DFT results

Within GW (G0W0 from LDA), Li3Sb in Fm-3m is found to have a calculated smallest direct gap of 3.171 eV. In experiments on Li3Sb (Fm-3m), the smallest direct gap is 3.1 eV (film, optical). Within DFT (PBE), rhombohedral AlN2Sc in R3m (remark: doubtful: it includes the strain energy of another functional's geometry) is found to have a formation energy per atom of -1.41 eV/atom. B3 AlP was studied in GW (G0W0 from PBE), where its calculated energy band gap equals 2.34 eV. Experimentally, it has a band gap of 2.42 eV (298 K). Within DFT (PBEsol), tetragonal SSeZn2 in P-4m2 (+4.5% (001) biaxial strain) is found to have a cell length a of 4.058 Å, a unit-cell parameter c of 5.178 Å, a theoretical density of 4.709 g/cc, an average distance from each atom to its closest neighbor of 2.388 Å, a smallest first-neighbour distance of zinc of 2.368 Å and a maximum distance from Zn to its first-shell neighbors of 2.447 Å. tetragonal AgZr2 in I4/mmm (-0.75% (001) biaxial strain) was studied in LDA (VWN), where its D(E) averaged from about 0.2 eV below to about 0.2 eV above E_F equals 0.679 states/eV per atom and its average Fermi velocity equals 4.046 10⁵ m/s. cubic Cu in Fm-3m ([111] axis strained uniaxially by +1%) was studied in DFT (r2SCAN), where its resistivity ρ at 300 K equals 1.7 μΩ cm. Experiment gives unstrained Cu (fcc, Fm-3m) a resistivity of 1.724 μΩ cm. Within PBE+D3(BJ), B1 MgO (at a pressure of 6 GPa) is found to have a cell volume per atom of 9.0 A^3/atom. As measured, MgO (Fm-3m) at ambient pressure has a volume of 9.35 Å³/atom (300 K, diffraction). Within PET-OMat-S (machine-learned potential), rhombohedral Al4C3 in R-3m (+2.25% uniaxial strain along [0001]) is found to have an E_strain of 5.866 meV per atom and a stress along the uniaxial loading direction (positive for tension) of 7.047 GPa.